According to GGA-PBEsol, TiMo [Amm2] has a density of states within about 0.2 eV of the Fermi level of 1.149 states/eV per atom.
According to r2SCAN+rVV10, trigonal Zr$_{2}$TiS$_{3}$Se$_{3}$ [P3m1] has a volume of 23 Å³/atom.
At the PBEsol+U+D3(BJ)+SOC level, MgZn3Se2Te2 [P3m1] (at 4 GPa) (remark: without LO-TO splitting) shows a top optical phonon of 350 cm-1.
At the r²SCAN level, cuprite (dicopper oxide) (-1.5% uniaxial strain along [110]) shows a volume of 13 Å³/atom. In the lab, unstrained Cu2O (Pn-3m) shows a volume of 12.97 Å³/atom (diffraction).
At the PBEsol+SOC level, tetragonal Co$_{5}$NiAl$_{2}$ [I4/mmm] shows a theoretical band gap of 0.0 eV.
According to rVV10, trigonal InGaSeTe [P3m1] (-1% biaxial strain in the (0001) plane) (remark: without LO-TO splitting) has a top optical phonon of 240 cm-1.
According to HSE, tetragonal CaRu$_{2}$SiGe [I4mm] (on the lattice of CaCo2SiGe) has a theoretical band gap of 0.0 eV.
According to optB88-vdW, Cs2Li3I5 [C2/m] has a theoretical band gap of 3.9 eV.